[r2SCAN] Ag₂HfCl₂Br₄ (space group C2/m): energy of formation = -1.28 eV per atom
[HSE06] Mo₂N (space group R3̄m), under 8 GPa: volume = 11.5 Å³ per atom [measured: Mo2N (I41/amd) at ambient pressure: volume = 11.76 Å³/atom (diffraction)]
[PBEsol] LaNi₂B₂C (space group I4/mmm): density of states within about 0.2 eV of the Fermi level = 0.375 states/eV per atom
[r2SCAN+SOC] Mo₄AlPt₃ (space group Amm2): energy of formation = -0.31 eV per atom